Calculations on Ti (Fm-3m) (+1.6% biaxial strain in the (111) plane, other dimensions held) with optB86b-vdW yield a DOS near E_F (about ±0.2 eV) of 1.749 states/eV per atom, a mean carrier speed at the Fermi energy of 3.365 10⁵ m/s, a free-carrier plasma energy averaged over all directions of 5.759 eV, an ω_p (basal plane) of 5.785 eV, an ω_p ∥ c of 5.707 eV and a ρ × λ (directional average) of 5.494 10⁻¹⁶ Ω m². When unstrained Ti (P63/mmc) is measured, the plasma energy is 2.52 eV (Drude fit by eye to infrared optical constants).
Calculations on hexagonal close-packed Mg (at 2 GPa) with WC (remark: doubtful) yield a DOS near E_F (about ±0.2 eV) of 0.359 states/eV per atom.